formula; space group; system; theory; remark; result; lab value
Pt₄Br₇F₉; Pm; -; hybrid DFT (HSE06); -; "computed least direct gap 1.96 eV; computed band gap with spin-orbit coupling 1.68 eV"; -
NaHf₂Nb₂Ge₂O; P4/nmm; -; DFT-PBEsol; -; volume 17 Å³/atom; -
WC-type MoN (0001) surface; -; -; DFT (r2SCAN); -; work function 5.8 eV; MoN (phase not stated): work function 5.33 eV (capacitor top electrode material)
Nb₃WIr₂Pt₆; C2; -; DFT (r2SCAN); -; volume 16 Å³/atom; -
AgNiF₆; P-1; -; r²SCAN+U+rVV10; -; "largest atomic moment 0.55 μB; magnetisation 0.00 T; lead of parallel spins over the best other order -4 meV per magnetic atom"; -
BiRuSe (010) surface; P2₁/c; -; DFT (r2SCAN); -; ionization energy 4.5 eV; -
ordered MgTe₀.₂₅Se₀.₇₅; I-42m; -; r²SCAN+rVV10; -; "density 3.46 g/cm³; energy above competing phases 29 meV/atom; cohesive energy 3.57 eV/atom"; -
Zr6B4AsN3; P-6m2; -; DFT (r2SCAN); -; "density 6.78 g/cm³; energy above competing phases 126 meV/atom; cohesive energy 6.80 eV/atom; states at Fermi level 0.26 per eV per atom"; -
Hg₃GeP₂Se₂; P-4m2; -; hybrid DFT (HSE06); -; computed band gap 0.0 eV; -
CuAlF₆; P2₁/c; -; hybrid DFT (HSE06); -; computed least direct gap 3.94 eV; -
La₄O₄SeS₂; Amm2; -; r²SCAN+rVV10; -; "density-of-states mass of the electrons 0.89 mₑ; density-of-states mass of the holes 1.64 mₑ; electrons' least distance to the next band, among the states near their edge 0.55 eV; electron mass in the lightest direction 0.17 mₑ; electron mass in the heaviest direction 2.73 mₑ; distance from the electrons' edge to the other spin's 0.00 eV"; -
Gd₄Cu₂O (102) surface; I4/mmm; -; DFT (r2SCAN); -; surface energy 1.0 J/m2; -
Hf₂(BO₄)(AsO₄); I-4; -; DFT (r2SCAN); -; volume 9 Å³/atom; -
Ta₄W₃As₂; I4/mmm; -; DFT (r2SCAN); -; volume 17 Å³/atom; -
SmRu₂Ge₂; I4/mmm; -; DFT (r2SCAN); 4f levels left out; computed band gap 0.0 eV; -
Li₄P₂Se₆; C2/m; -; r²SCAN+rVV10; -; "density 3.68 g/cm³; energy above competing phases 25 meV/atom; cohesive energy 3.32 eV/atom"; -
Ti3Cd2B4; P-3m1; face: (0 0 1); r²SCAN+rVV10; -; share of the equilibrium shape on {0001} 43 %; -
Li8Te3S; I4/mmm; -; hybrid DFT (HSE06); -; computed least direct gap 3.22 eV; -
CoOsSiP₇; Pc; -; DFT (r2SCAN); -; computed band gap 0.7 eV; -
Li₁₇MnN₆; Pmm2; -; DFT (r2SCAN); -; computed band gap 0.0 eV; -
Bi₂Te₂S; R-3m; -; HSE06+D3; -; "computed least direct gap 0.44 eV; computed band gap with spin-orbit coupling 0.42 eV; density 7.94 g/cm³; energy above competing phases -6 meV/atom"; band gap 0.22 eV (polycrystal, from the Seebeck coefficient against temperature), density 7.3 g/cm³ (tetradymite)
SrAl₄O₇; P6₃/m; -; hybrid DFT (HSE06); -; least vertical distance from the electrons' band to the next, near its edge, in HSE06, up to 5 eV 0.58 eV; -
Ca3VAs3; Pnma; (100) surface; DFT (r2SCAN); on (100), N next to Ca, H to As; energy of NH3's fragments side by side in r2SCAN -0.26 eV; -
La2AlB10; I-4m2; -; DFT (r2SCAN); -; bulk modulus 137 GPa; -